Calculated properties

compound, symmetry, system, measured, method, remark, result
palladium monosilicide, "P2_13, #198", on the lattice of PdGa, -, rSCAN, -, mean density of states in a window of roughly ±0.2 eV centred on EF 0.330 states/eV per atom
Na3Li3TePo2, Imm2, +1.5% uniaxial strain along [001], -, r2SCAN, -, theoretical direct band gap 2.330 eV
rock-salt gallium telluride, -, -, -, LDA, -, mean density of states in a window of roughly ±0.2 eV centred on EF 0.374 states/eV per atom; avg. Fermi velocity vF 12.08 10⁵ m/s
Ca4Si2Se7S, "Pm, #6", +0.8% biaxial strain in the (100) plane, -, PBEsol, -, average volume per atom 24.9 Å^3/atom
ZrMoAl6, P4/mmm, -, -, r2SCAN+rVV10, -, average volume per atom 15.9 Å^3/atom
K5AuAs2, "R-3m, #166", on the lattice of K5AuP2, -, TPSSh, -, theoretical direct band gap 1.878 eV
Pb3SnSe3S, Cm, -, -, PET-OMat-S (machine-learned potential), -, average volume per atom 28.8 Å^3/atom
CaRhSi3, "I4mm, #107", -, -, PET-OMAD-S (machine-learned potential), -, VRH shear modulus G 34.78 GPa; VRH Young's modulus 93.78 GPa; elastic constant C11 123.2 GPa; elastic constant C12 90.81 GPa; elastic constant C13 82.92 GPa; elastic constant C33 176.6 GPa
GdTeSe2O, "P4/nmm, #129", on the lattice of LaTeSe2O, -, SevenNet-l3i5 (machine-learned potential), without LO-TO splitting, maximum zone-center phonon frequency (no LO-TO splitting) 400 1/cm
Cd2Mg5Se7, "R3m, #160", -, -, PBEsol, -, hole effective mass (harmonic mean over directions) 0.477 mₑ; VRH shear modulus G 15.01 GPa; VRH Young's modulus 40.84 GPa; elastic constant C11 73.91 GPa; elastic constant C12 38.80 GPa
Zr2CrN, "P-3m1, #164", -, -, r2SCAN, -, bulk modulus B 107 GPa
Pb2SeTe, "R-3m, #166", +3% biaxial strain in the (0001) plane, -, PBEsol, -, average volume per atom 31.6 Å^3/atom
3R β-CuCNS, "R3m, #160", -, "CuCNS (rhombohedral beta-CuCNS, R3m): smallest direct gap 3.84 eV (film, UV-vis absorption)", HSE06, -, theoretical direct band gap 3.787 eV
potassium tantalate, "Pm-3m, #221", -, band gap 3.6 eV (n-type), HSE06, -, theoretical VBM–CBM gap 3.51 eV
Pb2Sn2Se2TeS, "Cm, #8", "+1.6% uniaxial strain along [010], other dimensions held", -, HSE06, -, theoretical VBM–CBM gap 0.60 eV
half-Heusler ZrRhBi, -, -, -, optB88-vdW, -, average volume per atom 22.3 Å^3/atom
KGaSe2, "I4/mcm, #140", -, -, PET-MAD-S 1.6 (machine-learned potential), -, ΔHf -1.12 eV/atom
Cd5OSe4, I-4m2, -, -, r2SCAN, -, crystal density 5.805 g/cm^3; average nearest-neighbor distance 2.530 Å; lattice parameter a 4.251 Å; c-axis lattice parameter 28.30 Å; mean Se-site bond distance (CN = 4) 2.644 Å
CClF3, Cmc21, at 2 GPa, -, r2SCAN+D3(BJ)-ATM, -, theoretical direct band gap 7.194 eV
niobium phosphide, "Cmcm, #63", -, -, PET-OMat-S (machine-learned potential), -, min. optical phonon freq. at Γ (imag. as negative) 120.0 1/cm
yttrium oxyselenide, "P-3m1, #164", -3% uniaxial strain along [11-20], -, ωB97X, -, theoretical direct band gap 7.723 eV
Mg5Y, "P4/mmm, #123", -, -, r2SCAN, -, ΔHf -0.05 eV/atom
CdZn2S2Te, P3m1, -, -, LDA, -, VRH shear modulus G 25.32 GPa; VRH Young's modulus 67.26 GPa; elastic constant C11 103.9 GPa; elastic constant C12 46.26 GPa; elastic constant C13 42.52 GPa
zircon-type lutetium orthovanadate, "I4_1/amd, #141", -, -, HSE06+BSE, doubtful, lowest direct exciton binding energy 1.289 eV; lowest dipole-allowed exciton energy 3.751 eV; n(589 nm) with excitonic effects 2.157